monoclinic GeN2OSi in P2_1, no. 4, +2% biaxial strain in the (100) plane
functional: PBE0@PBE
calculated lowest direct bandgap: 5.618 eV

tetragonal HfO6RuSr2 in P4/mbm, no. 127, +2% biaxial strain in the (001) plane, other dimensions held
functional: r²SCAN
average DOS within approximately ±0.4 eV of the Fermi level: 0.417 states/eV per atom
energy difference ΔE with respect to the unstrained lattice: 11.90 meV/atom
mean biaxial stress (tension positive): 7.296 GPa

Sr2SbH in P4/mmm
functional: SevenNet-l3i5 (machine-learned potential)
softest optical mode frequency at q = 0 (negative if unstable): 45.05 cm-1

ZrSSe, sheet
functional: HSE06@PBE
calculated bandgap: 1.5 eV

orthorhombic CoFeSeTe in Pmm2, no. 25, -1.5% biaxial strain in the (001) plane
functional: rev-vdW-DF2
length of lattice vector a: 3.659 angstrom
b-axis length: 3.667 angstrom
c: 5.729 angstrom
ρ_calc: 6.942 g cm⁻³
average nearest-neighbour interatomic distance: 2.331 angstrom
distance from tellurium to the closest atom in its first coordination shell: 2.462 angstrom

defect chalcopyrite Ga2S4Zn, +2% biaxial strain in the (001) plane
functional: GGA-PBEsol
volume: 21 Å³/atom

hexagonal AlGa2N3 in P6_3mc, no. 186
functional: PBE0@PBE
calculated lowest direct bandgap: 4.493 eV
lab value: AlGa2N3 (alloy, P63mc): band gap 4.09 eV (film, photoluminescence peak)

B1 ClLi, +1% biaxial strain in the (001) plane
functional: PBE+D4
volume: 17 Å³/atom
lab value: unstrained ClLi (Fm-3m): volume 17.00 Å³/atom (diffraction)